Calculated properties

According to r²SCAN, CsBr₃ [R3̄m, No. 166] has an εs of 7.9.
According to GGA-PBEsol, Zr2Cu2Zn [P4/mbm] has a crystal density of 7.55 g/cm^3 and a density of states at the Fermi level of 1.02 per eV per atom.
According to r²SCAN+U, K₂BeVF₆ [Fm3̄m, No. 225] has a formation energy of -3.13 eV atom⁻¹.
According to r²SCAN, La2SnPo [P63/mmc] (no spin) has a formation energy of -1.25 eV atom⁻¹.
According to r²SCAN, of the electrons alone, at long wavelengths, Be₂VO₃F₃ [P2₁, No. 4] has an optical refractive index of 1.641 and a double refraction of 0.179.
At the r²SCAN level, beta-Ca₂SiO₄ [P2₁/c, No. 14] shows a cell volume per atom of 12.3 Å3/atom. When it is measured, the volume is 12.32 Å³/atom (diffraction).
At the r²SCAN+rVV10 level, Sc2MoO6 [C2] shows a crystal density of 4.11 g/cm^3 and an energy of cohesion of 6.52 eV atom⁻¹.
At the r²SCAN level, SrAlSn [P6₃mc, No. 186] shows a cell volume per atom of 29.5 Å3/atom.
According to r²SCAN, CsRuIrAs₂ [Cccm, No. 66] has a cell volume per atom of 24.3 Å3/atom.
According to r²SCAN, NaTaB₂O₆ [Pna2₁, No. 33] has a formation energy of -2.71 eV atom⁻¹.
According to Boltzmann equation in PET-MAD, on a structure that the potential relaxed and DFT didn't, KSrBiO3 [P63] (temperature: 300) has a κC/(κP + κC) at room temperature (phonon BTE, ML potential) of 18 %, a relative contribution of four-phonon processes to the scattering of heat-carrying modes at room temperature, from the Boltzmann transport equation with a machine-learned potential of 11 % and a κ-weighted median phonon MFP (MLIP, BTE, 300 K) of 11.9 nm.
At the r²SCAN, from the optical spectrum level, LaAgCd [P6̄m2, No. 187] (wavelength: 633, thickness: 10) shows a Drude plasma energy ħω_p of 3.96 eV.